Task: estimate the r2SCAN+rVV10 result for monoclinic C8H4N8 (P2_1).
Answer: G-modulus 6.2 GPa, E-modulus 16.2 GPa, negative ratio of transverse to axial strain 0.30, calculated density 1.65 g/cm³, modulus of hydrostatic compression 12.6 GPa and universal anisotropy factor A_U 4.4

Task: estimate the r2SCAN meta-GGA result for Bi2O2S (Pnnm).
Answer: G-modulus 30.1 GPa, E-modulus 76.9 GPa, negative ratio of transverse to axial strain 0.28, calculated density 8.87 g/cm³, modulus of hydrostatic compression 54.1 GPa and universal anisotropy factor A_U 0.97

Task: estimate the r2SCAN+rVV10 result for triclinic C9H3F5O2 (P-1).
Answer: G-modulus 6.0 GPa, E-modulus 15.7 GPa, negative ratio of transverse to axial strain 0.31, calculated density 2.02 g/cm³, modulus of hydrostatic compression 13.0 GPa and universal anisotropy factor A_U 11

Q: What does r2SCAN meta-GGA give for CaMgAg (Pnma)?
A: The G-modulus is 16.8 GPa, the E-modulus is 44.4 GPa, the negative ratio of transverse to axial strain is 0.32, the calculated density is 3.84 g/cm³, the modulus of hydrostatic compression is 41.8 GPa and the universal anisotropy factor A_U is 1.4.

Experiment gives PtN2 (Pa-3) a bulk modulus of 372 GPa (X-ray equation of state).
Q: What does r2SCAN meta-GGA give for cubic platinum pernitride (Pa-3)?
A: The G-modulus is 205 GPa, the E-modulus is 506 GPa, the negative ratio of transverse to axial strain is 0.24, the calculated density is 13.2 g/cm³, the modulus of hydrostatic compression is 321 GPa and the universal anisotropy factor A_U is 0.87.

Task: estimate the r2SCAN meta-GGA result for Sr2ZnIn2 (C2/m).
Answer: G-modulus 20.2 GPa, E-modulus 51.0 GPa, negative ratio of transverse to axial strain 0.26, calculated density 5.14 g/cm³, modulus of hydrostatic compression 35.3 GPa and universal anisotropy factor A_U 0.29

Q: What does r2SCAN meta-GGA give for tetragonal SrTi2Bi2O (P4/mmm)?
A: The G-modulus is 28.0 GPa, the E-modulus is 73.9 GPa, the negative ratio of transverse to axial strain is 0.32, the calculated density is 7.37 g/cm³, the modulus of hydrostatic compression is 66.0 GPa and the universal anisotropy factor A_U is 1.1.

Task: estimate the r2SCAN meta-GGA result for orthorhombic Sc3ZnO (Cmcm).
Answer: G-modulus 66.4 GPa, E-modulus 164 GPa, negative ratio of transverse to axial strain 0.23, calculated density 4.32 g/cm³, modulus of hydrostatic compression 101 GPa and universal anisotropy factor A_U 0.13

Q: What does r2SCAN meta-GGA give for tetragonal EuAg4In8 (I4/mmm)?
A: The G-modulus is 18.7 GPa, the E-modulus is 50.9 GPa, the negative ratio of transverse to axial strain is 0.36, the calculated density is 8.44 g/cm³, the modulus of hydrostatic compression is 60.2 GPa and the universal anisotropy factor A_U is 0.11.

Q: What does r2SCAN+U give for monoclinic Ce(OH)2Cl (P2_1/m)?
A: The G-modulus is 27.3 GPa, the E-modulus is 70.3 GPa, the negative ratio of transverse to axial strain is 0.29, the calculated density is 4.43 g/cm³, the modulus of hydrostatic compression is 52.6 GPa and the universal anisotropy factor A_U is 1.3.

Task: estimate the r2SCAN+rVV10 result for tetragonal BaCuSe2 (P4/nmm).
Answer: G-modulus 20.6 GPa, E-modulus 54.7 GPa, negative ratio of transverse to axial strain 0.33, calculated density 5.94 g/cm³, modulus of hydrostatic compression 52.8 GPa and universal anisotropy factor A_U 0.97

Q: What does r2SCAN+U give for Ti5O8 (P1)?
A: The G-modulus is 74.2 GPa, the E-modulus is 196 GPa, the negative ratio of transverse to axial strain is 0.32, the calculated density is 4.30 g/cm³, the modulus of hydrostatic compression is 182 GPa and the universal anisotropy factor A_U is 0.15.

Measurements on ThTl3 (Pm-3m) find a density of 13.11 g/cm³ (L12, 298 K, X-ray powder diffraction).
Task: estimate the r2SCAN meta-GGA result for cubic ThTl3 (Pm-3m).
Answer: G-modulus 26.3 GPa, E-modulus 69.7 GPa, negative ratio of transverse to axial strain 0.32, calculated density 12.6 g/cm³, modulus of hydrostatic compression 65.9 GPa and universal anisotropy factor A_U 0.34

Q: What does r2SCAN+rVV10 give for rhombohedral SrCaPdZn (R3m)?
A: The G-modulus is 11.1 GPa, the E-modulus is 29.6 GPa, the negative ratio of transverse to axial strain is 0.33, the calculated density is 4.08 g/cm³, the modulus of hydrostatic compression is 26.4 GPa and the universal anisotropy factor A_U is 1.3.

Task: estimate the r2SCAN meta-GGA result for Sr3Mg4Ag4 (Immm).
Answer: G-modulus 15.9 GPa, E-modulus 41.9 GPa, negative ratio of transverse to axial strain 0.32, calculated density 4.52 g/cm³, modulus of hydrostatic compression 37.9 GPa and universal anisotropy factor A_U 1.2

Q: What does r2SCAN meta-GGA give for orthorhombic Y2HfCo2 (Immm)?
A: The G-modulus is 32.7 GPa, the E-modulus is 85.9 GPa, the negative ratio of transverse to axial strain is 0.31, the calculated density is 7.71 g/cm³, the modulus of hydrostatic compression is 76.4 GPa and the universal anisotropy factor A_U is 0.88.

Task: estimate the r2SCAN meta-GGA result for tetragonal KMnP (P4/nmm).
Answer: G-modulus 23.1 GPa, E-modulus 55.6 GPa, negative ratio of transverse to axial strain 0.20, calculated density 3.04 g/cm³, modulus of hydrostatic compression 29.5 GPa and universal anisotropy factor A_U 1.3

Task: estimate the r2SCAN meta-GGA result for orthorhombic Ba2RhIrN2 (Pmmm).
Answer: G-modulus 45.5 GPa, E-modulus 119 GPa, negative ratio of transverse to axial strain 0.31, calculated density 8.01 g/cm³, modulus of hydrostatic compression 98.9 GPa and universal anisotropy factor A_U 2.7

Q: What does r2SCAN meta-GGA give for La6YAl (P4/mmm)?
A: The G-modulus is 18.2 GPa, the E-modulus is 45.8 GPa, the negative ratio of transverse to axial strain is 0.26, the calculated density is 5.85 g/cm³, the modulus of hydrostatic compression is 31.7 GPa and the universal anisotropy factor A_U is 0.56.

Q: What does r2SCAN+rVV10 give for C10H12Cl2N2Si (C2/c)?
A: The G-modulus is 2.9 GPa, the E-modulus is 8.1 GPa, the negative ratio of transverse to axial strain is 0.40, the calculated density is 1.50 g/cm³, the modulus of hydrostatic compression is 12.3 GPa and the universal anisotropy factor A_U is 6.1.

In the lab, LuBe13 (Fm-3c) shows a density of 3.681 g/cm³ (X-ray density).
Task: estimate the r2SCAN meta-GGA result for cubic LuBe13 (Fm-3c).
Answer: G-modulus 133 GPa, E-modulus 288 GPa, negative ratio of transverse to axial strain 0.08, calculated density 3.77 g/cm³, modulus of hydrostatic compression 115 GPa and universal anisotropy factor A_U 0.06

Task: estimate the r2SCAN+U result for Pb2MnReO6 (I4mm).
Answer: G-modulus 33.4 GPa, E-modulus 87.1 GPa, negative ratio of transverse to axial strain 0.31, calculated density 8.96 g/cm³, modulus of hydrostatic compression 68.2 GPa and universal anisotropy factor A_U 1.2

Q: What does r2SCAN meta-GGA give for monoclinic MnPd6Cu2 (C2/m)?
A: The G-modulus is 55.2 GPa, the E-modulus is 149 GPa, the negative ratio of transverse to axial strain is 0.35, the calculated density is 10.7 g/cm³, the modulus of hydrostatic compression is 169 GPa and the universal anisotropy factor A_U is 1.8.

Task: estimate the r2SCAN meta-GGA result for trigonal Hf6C (P-31m).
Answer: G-modulus 75.8 GPa, E-modulus 189 GPa, negative ratio of transverse to axial strain 0.25, calculated density 12.7 g/cm³, modulus of hydrostatic compression 124 GPa and universal anisotropy factor A_U 0.02